MACE-MPA-0 (machine-learned potential) run on Mg2PbZnTe4 [#160] (remark: without LO-TO splitting) finished: ω_max(Γ) = 248 1/cm
PET-OMAD-S (machine-learned potential) run on Nb6AlAs [#200] (remark: without LO-TO splitting) finished: ω_max(Γ) = 288 1/cm
PET-OMAD-S+D3(BJ) (machine-learned potential) run on monoclinic indium(II) selenide [#12], +0.75% strain applied along the [010] axis (remark: without LO-TO splitting) finished: ω_max(Γ) = 221 1/cm; vs expt.: unstrained InSe (gamma (layered), R3m): highest zone-centre phonon = 227 cm⁻¹ (Raman)
EAM (force field) run on Ni2CoPd [#123] (remark: without LO-TO splitting) finished: ω_max(Γ) = 288 1/cm
rigid-ion Morse (force field) run on MgZn3O4 [#121], +3% equibiaxial strain in (100), other strain components zero (remark: without LO-TO splitting) finished: ω_max(Γ) = 568 1/cm
MACE-MPA-0+D3(BJ) (machine-learned potential) run on KNbWO6 [#74] (remark: without LO-TO splitting) finished: ω_max(Γ) = 938 1/cm
GFN1-xTB (tight binding) run on hexagonal-diamond germanium, +2.4% equibiaxial strain in (0001), other strain components zero (remark: without LO-TO splitting) finished: ω_max(Γ) = 215 1/cm; vs expt.: unstrained Ge (4-layer polytype, P63/mmc): highest zone-centre phonon = 299 cm⁻¹ (powder, Raman)
DFT-PBEsol run on WMoTe4, 2D form, biaxial in-plane strain ε = -1% (remark: without LO-TO splitting) finished: ω_max(Γ) = 289 1/cm
DFT-PBE run on cubic perovskite strontium titanium trioxide, +0.8% (001) biaxial strain (remark: without LO-TO splitting) finished: ω_max(Γ) = 509 1/cm; vs expt.: unstrained SrTiO3 (cubic perovskite, Pm-3m): highest zone-centre phonon = 546.1 cm⁻¹ (single crystal, 300 K, FTIR reflectivity)
PBE+D3(BJ) run on InGaSeTe [#164], +1% (0001) biaxial strain (remark: without LO-TO splitting) finished: ω_max(Γ) = 244 1/cm
DFT-PBEsol run on Mg3Sb2 [P-3m1], -0.75% biaxial strain in the (0001) plane (remark: without LO-TO splitting) finished: ω_max(Γ) = 248 1/cm
MACE-MPA-0 (machine-learned potential) run on CoNi2Ru [Cmmm] (remark: without LO-TO splitting) finished: ω_max(Γ) = 242 1/cm